| crystal | space group | system | measured | theory | remark | result |
|---|---|---|---|---|---|---|
| SiC | Imm2 | - | SiC (phase not stated): hole mobility = 40 cm²/(V s) (single crystal, 300 K) | PBEsol on HSE06 bands + SOC | doubtful | isotropically averaged hole mobility (T = 300 K) 798.5 cm²/(V s) |
| VAlO4 | F-43m | at 6 GPa | - | GW (G₀W₀@PBE) | - | calculated minimum direct band gap 7.019 eV |
| InRb2KF4 | Pm | - | - | PBEsol | - | mean distance d_avg of the 4 nearest atoms from the Rb site 2.779 angstrom |
| Ga4Fe4SiGe | C2/m | - | - | HSE06 | not the ground state | V/N 15.2 Å³/atom |
| In2RbKAs2O | Cm | - | - | WC | - | calculated VBM–CBM gap 0.69 eV |
| SrCa2Al | P4/mmm | - | - | PET-OMat-S (machine-learned potential) | - | V/N 36.4 Å³/atom |
| rock-salt MgSe | Fm-3m | -1.2% uniaxial strain along [001] | unstrained MgSe (zincblende, F-43m): band gap = 4.0 eV | TASK | - | calculated minimum direct band gap 5.154 eV |
| MoSTe | C2/m | on the lattice of HfSTe | - | rVV10 | - | average DOS within approximately ±0.2 eV of the Fermi level 1.088 states/eV per atom; spin polarisation of the electronic states near the Fermi level 46.59 %; highest spin moment of any atom 1.606 Bohr magnetons |
| Pb4Se2STe | Cm | - | - | r²SCAN | - | maximum phonon frequency at Γ (simulation cell) 169.9 cm-1; formation energy referenced to the C2/m phases of Pb4S3Te and Pb4Se3Te 0.625 meV atom⁻¹ |
| SnNi2Sb | R-3m | - | - | r²SCAN | doubtful: it relaxed to a cell whose proportions differ from the given one's by over 8% | formation energy 0.12 eV atom⁻¹ |
| In2MgS4 | I-4 | - | In2MgS4 (Fd-3m): volume = 21.80 Å³/atom (diffraction) | LDA | - | V/N 23.9 Å³/atom |
| AlCuSe2 | P42/m | - | AlCuSe2 (I-42d): volume = 21.54 Å³/atom (diffraction) | r2SCAN+D3(BJ)-ATM | - | V/N 25.2 Å³/atom |
| AgNiCaSi2 | I-4m2 | - | - | PET-OMat-S (machine-learned potential) | without LO-TO splitting | top zone-centre optical mode 394 cm-1 |
| PbSn2Si | I-42d | - | - | PBEsol | - | V/N 31.9 Å³/atom |
| Ir3WTi4 | I4/mmm | - | - | LAK | doubtful: it includes the strain energy of another functional's geometry | formation energy -0.84 eV atom⁻¹ |
| SnCsSb | R3m | - | - | vdW-DF2 | - | formation energy -0.49 eV atom⁻¹ |
| CsRbIn2O2 | Cm | - | - | r²SCAN | - | V/N 26.7 Å³/atom |
| Sn3PtLa | I4mm | - | - | PBEsol | without LO-TO splitting | top zone-centre optical mode 201 cm-1 |
| WLuO4 | Cmmm | - | - | MACE-MPA-0 (machine-learned potential) | - | lowest Γ-point phonon frequency excluding acoustic modes (imaginary reported as negative) 83.68 cm-1 |
| GaIn4N3As2 | R3m | - | - | HSE06 | - | calculated VBM–CBM gap 0.00 eV |
| CuSn | P21/m | - | CuSn (P63/mmc): volume = 19.33 Å³/atom (diffraction) | r2SCAN+rVV10 | - | V/N 17.9 Å³/atom |
| ZnHg3La4 | P4/mmm | at 8 GPa | - | r2SCAN+SOC | - | V/N 25.4 Å³/atom |
| Y3Ag4InS8 | C2/m | - | - | MACE-MPA-0 (machine-learned potential) | - | V/N 26.9 Å³/atom |
| ScInAlN3 | P3m1 | -0.75% uniaxial strain along [1-100] | - | HSE06 | - | calculated minimum direct band gap 3.452 eV |
| Sn2HfSc3N2 | P3m1 | - | - | WC | doubtful: it includes the strain energy of another functional's geometry | formation energy -1.38 eV atom⁻¹ |
| TlSnCsCl6 | P312 | - | - | r²SCAN | - | lowest Γ-point phonon frequency excluding acoustic modes (imaginary reported as negative) -34.51 cm-1; average high-frequency dielectric constant 2.967; mean long-wavelength refractive index 1.722 |
| IrMo2Ti | F-43m | - | - | r²SCAN | - | average DOS within approximately ±0.2 eV of the Fermi level 0.742 states/eV per atom; Fermi velocity averaged over the Fermi surface 3.545 10⁵ m/s; intraband plasma frequency ωp (isotropic average) 4.206 eV; orientation-averaged ρλ product 11.52 10⁻¹⁶ Ω m² |
| full-Heusler AlFeCo2 | - | -1.5% uniaxial strain along [111] | - | optB88-vdW | - | V/N 11.4 Å³/atom |
| Cd4Al3GaAs4O4 | P1 | - | - | MACE-MPA-0 (machine-learned potential) | - | bulk modulus 72 GPa |
| ZrTe2 | R-3m | - | - | LDA | without LO-TO splitting | top zone-centre optical mode 219 cm-1 |
| Sn2Pd2AuSb | R-3m | - | - | PBEsol | without LO-TO splitting | top zone-centre optical mode 164 cm-1 |
| Zn2Pt4ScYSr2 | C222 | - | - | PBEsol | - | average DOS within approximately ±0.4 eV of the Fermi level 0.522 states/eV per atom; VRH shear modulus G 28.90 GPa; E_VRH 78.27 GPa; maximum phonon frequency at Γ (simulation cell) 239.2 cm-1; formation energy referenced to the I-4m2 phases of SrScPt2Zn and SrYPt2Zn 2.405 meV atom⁻¹; Poisson's ratio (Voigt–Reuss–Hill average) 0.354 |